formula  symmetry  system  method  remark  result  observed
2H-WSe2  -  -1% biaxial strain in the (0001) plane  DFT-LDA  -  electron effective mass 0.41 m₀  -
ZrSi3O8  Fmm2  -3% uniaxial strain along [001]  DFT (PBE)  doubtful  mh* (harmonic average over directions) 2.086 m₀  -
HfSe2  P63/mmc  -  PET-OMat-S (machine-learned potential)  doubtful: it includes the strain energy of another functional's geometry  formation energy -1.14 eV per atom  -
tetragonal SnK2Cl6  P4/mnc  +1.2% biaxial strain in the (001) plane  DFT (PBE)  -  cell volume per atom 30.8 A^3/atom  unstrained SnK2Cl6 (P4/mnc): volume 27.61 Å³/atom (diffraction)